DFT results

Q: What does HSE06 give for Al5AsPSb3 (R3m)?
A: The calculated largest spacing between adjacent energy levels near the Fermi level is 1.046 eV and the calculated occupied-unoccupied gap is 1.046 eV.

Task: estimate the HSE06 result for Vac_{Ta}^× in HfO6ScTa (P42nm) (36-atom supercell).
Answer: calculated largest spacing between adjacent energy levels near the Fermi level 2.357 eV, calculated occupied-unoccupied gap 1.690 eV, net spin magnetic moment per cell 5 Bohr magnetons and highest spin moment of any atom 1.175 Bohr magnetons

Task: estimate the HSE06 result for Ca substituting for Sr in SrWO4 (C2/c) (1 in 4).
Answer: calculated largest spacing between adjacent energy levels near the Fermi level 5.852 eV and calculated occupied-unoccupied gap 5.852 eV

Task: estimate the HSE06 result for Cs_{i}^× in AgAsCs2 (Cmcm) (32-atom supercell).
Answer: calculated largest spacing between adjacent energy levels near the Fermi level 1.494 eV and calculated occupied-unoccupied gap 0.000 eV

As measured, As2S3 (P21/c) has a band gap of 2.5 eV (monoclinic).
Task: estimate the r2SCAN+D3(BJ) result for orpiment (arsenic(III) sulfide).
Answer: calculated largest spacing between adjacent energy levels near the Fermi level 2.112 eV and calculated occupied-unoccupied gap 2.112 eV

Q: What does LDA give for P_{Se} (site 1 of 3) in ordered Hg0.25Zn0.75Se (Pmn21) (1/16 substitution)?
A: The calculated largest spacing between adjacent energy levels near the Fermi level is 0.609 eV and the calculated occupied-unoccupied gap is 0.000 eV.

Q: What does HSE06 give for Vac_{P}^× (site 4 of 4) in Al2BInP4 (Pm) (32-atom supercell)?
A: The calculated largest spacing between adjacent energy levels near the Fermi level is 0.816 eV and the calculated occupied-unoccupied gap is 0.000 eV.

Q: What does HSE06 give for Vac_{Pb}^× in MgPbS3Sn (P3m1) (24-atom supercell)?
A: The calculated largest spacing between adjacent energy levels near the Fermi level is 0.909 eV and the calculated occupied-unoccupied gap is 0.909 eV.

Task: estimate the HSE06 result for Br_{O} in F5OSn2 (C2/m) (1/4 substitution).
Answer: calculated largest spacing between adjacent energy levels near the Fermi level 2.589 eV and calculated occupied-unoccupied gap 0.000 eV

Task: estimate the evGW@r2SCAN result for Ga2InP3 (P2).
Answer: calculated largest spacing between adjacent energy levels near the Fermi level 1.970 eV and calculated occupied-unoccupied gap 1.970 eV

Q: What does OFR2 give for Se2Sr (C2/c)?
A: The calculated largest spacing between adjacent energy levels near the Fermi level is 0.716 eV and the calculated occupied-unoccupied gap is 0.716 eV.

Q: What does HSE06+D3(BJ) give for Ga_{Sn} (next to 3 S and 3 Se) in GeS2Se4Sn2 (P3m1) (1/8 substitution)?
A: The calculated largest spacing between adjacent energy levels near the Fermi level is 0.538 eV and the calculated occupied-unoccupied gap is 0.000 eV.

Q: What does HSE06 give for Cu3KSe2 (C2/m)?
A: The calculated largest spacing between adjacent energy levels near the Fermi level is 1.037 eV and the calculated occupied-unoccupied gap is 1.037 eV.

Task: estimate the r2SCAN0 result for H_{i}^× in Ge2MgO7Zr (C2) (33-atom supercell).
Answer: calculated largest spacing between adjacent energy levels near the Fermi level 4.613 eV, calculated occupied-unoccupied gap 4.613 eV, net spin magnetic moment per cell 1 Bohr magnetons and highest spin moment of any atom 0.682 Bohr magnetons

Q: What does TASK give for P substituting for O (site 2 of 3) in SrTa4O11 (P6322) (1 in 22)?
A: The calculated largest spacing between adjacent energy levels near the Fermi level is 1.358 eV and the calculated occupied-unoccupied gap is 1.358 eV.

Task: estimate the HSE06 result for pyroxene-type BiGaO3.
Answer: calculated largest spacing between adjacent energy levels near the Fermi level 3.125 eV and calculated occupied-unoccupied gap 3.125 eV

In the lab, undoped MgSnN2 (alloy, Fm-3m) shows a band gap of 2.3 eV.
Task: estimate the r²SCAN result for Nb substituting for Sn in MgSnN2 (I-42d) (1 in 8).
Answer: calculated largest spacing between adjacent energy levels near the Fermi level 1.699 eV and calculated occupied-unoccupied gap 0.000 eV

Q: What does sX-LDA give for Vac_{O}^× (next to 1 Mn and 1 Nb) in Ba3MnNb2O9 (barium manganese niobate) (P-3m1) (30-atom supercell) (remark: doubtful: the moment doesn't fit the electron count, so bands are partly filled on this k-mesh)?
A: The calculated largest spacing between adjacent energy levels near the Fermi level is 2.349 eV, the calculated occupied-unoccupied gap is 0.000 eV, the net spin magnetic moment per cell is 8.5 Bohr magnetons and the highest spin moment of any atom is 4.668 Bohr magnetons.

Task: estimate the r²SCAN result for a neutral Se-on-Cd antisite (site 3 of 3) in Cd5S4Se (R-3m) (30-atom cell).
Answer: calculated largest spacing between adjacent energy levels near the Fermi level 0.614 eV and calculated occupied-unoccupied gap 0.614 eV

When Ga0.25Al0.75N (alloy, wurtzite, P63mc) is measured, the band gap is 5.25 eV (film, 300 K, deep-UV photoluminescence).
Q: What does PBEsol+D3(BJ) give for ordered Ga0.25Al0.75N (R3m)?
A: The calculated largest spacing between adjacent energy levels near the Fermi level is 2.803 eV and the calculated occupied-unoccupied gap is 2.803 eV.

Q: What does DD-PBE0 give for Gd_{Sr} in cubic perovskite strontium metasilicate (1/8 substitution)?
A: The calculated largest spacing between adjacent energy levels near the Fermi level is 4.836 eV and the calculated occupied-unoccupied gap is 0.000 eV.

Task: estimate the GW (G₀W₀@PBEsol) result for a neutral Se vacancy (site 2 of 3) in WMo2S3Se3 (P3m1) (36-atom cell).
Answer: calculated largest spacing between adjacent energy levels near the Fermi level 0.649 eV and calculated occupied-unoccupied gap 0.649 eV

Task: estimate the r²SCAN result for Br3FeH4N (P63).
Answer: calculated largest spacing between adjacent energy levels near the Fermi level 0.958 eV and calculated occupied-unoccupied gap 0.317 eV

Task: estimate the HSE06 result for Ge_{As} (site 2 of 2) in As2Ga6P3Sb (Cm) (1/6 substitution).
Answer: calculated largest spacing between adjacent energy levels near the Fermi level 0.765 eV and calculated occupied-unoccupied gap 0.000 eV